Within DFT-LDA, ordered Cd0.25Zn0.75O (space group No. 215) (remark: without LO-TO splitting) is found to have a top zone-centre optical mode of 540 cm⁻¹.
half-Heusler ScNiBi (-0.8% biaxial strain in the (001) plane) was studied in GGA-PBE (remark: without LO-TO splitting), where its top zone-centre optical mode equals 220 cm⁻¹.
Within DFT-LDA, Ge2SbGaTe5 (space group P3m1) (remark: without LO-TO splitting) is found to have a top zone-centre optical mode of 175 cm⁻¹.
Within PET-OMAD-S (machine-learned potential), Zr5SiN8 (space group No. 166) (remark: without LO-TO splitting) is found to have a top zone-centre optical mode of 803 cm⁻¹.
InB3P4 (space group No. 215) was studied in GFN1-xTB (tight binding) (remark: without LO-TO splitting), where its top zone-centre optical mode equals 607 cm⁻¹.
Within PET-OMat-S (machine-learned potential), Mn3Fe5 (space group No. 229) (remark: without LO-TO splitting) is found to have a top zone-centre optical mode of 316 cm⁻¹.
Within PET-OMat-S (machine-learned potential), Cd2SbCl (space group No. 156) (remark: without LO-TO splitting) is found to have a top zone-centre optical mode of 166 cm⁻¹.
Within GFN1-xTB (tight binding), ordered Sn0.25Si0.75 (space group No. 160) (remark: without LO-TO splitting) is found to have a top zone-centre optical mode of 458 cm⁻¹.
Within GGA-PBE, La2Au4AgIn (space group No. 166) (remark: doubtful: it relaxed to a cell whose proportions differ from the given one's by over 8%; without LO-TO splitting) is found to have a top zone-centre optical mode of 134 cm⁻¹.
Within GGA-PBE, AsAlN2 (space group No. 156) (remark: without LO-TO splitting) is found to have a top zone-centre optical mode of 840 cm⁻¹.
Within DFT-LDA, cubic gallium phosphide (+2% uniaxial strain along [110], other dimensions held) (remark: without LO-TO splitting) is found to have a top zone-centre optical mode of 364 cm⁻¹. In experiments on unstrained GaP (F-43m), the highest zone-centre phonon is 366 cm⁻¹ (300 K, infrared reflectivity).
CoAg2 (space group No. 164) was studied in EAM (force field) (remark: not the ground state; without LO-TO splitting), where its top zone-centre optical mode equals 221 cm⁻¹.
Within GGA-PBE, β-lithium aluminide (space group No. 227) (remark: without LO-TO splitting) is found to have a top zone-centre optical mode of 361 cm⁻¹.
Within WC, PbCd2SSe2 (space group No. 164) (+1.2% biaxial strain in the (0001) plane) (remark: without LO-TO splitting) is found to have a top zone-centre optical mode of 213 cm⁻¹.
Within MACE-MPA-0 (machine-learned potential), BaCuO2 (space group Cmmm) (remark: without LO-TO splitting) is found to have a top zone-centre optical mode of 474 cm⁻¹.
rhombohedral Sb (space group R-3m) was studied in GGA-PBEsol (remark: without LO-TO splitting), where its top zone-centre optical mode equals 137 cm⁻¹. As measured, it has a highest zone-centre phonon of 155.8 cm⁻¹ (single crystal, 7 K, femtosecond pump-probe reflectivity).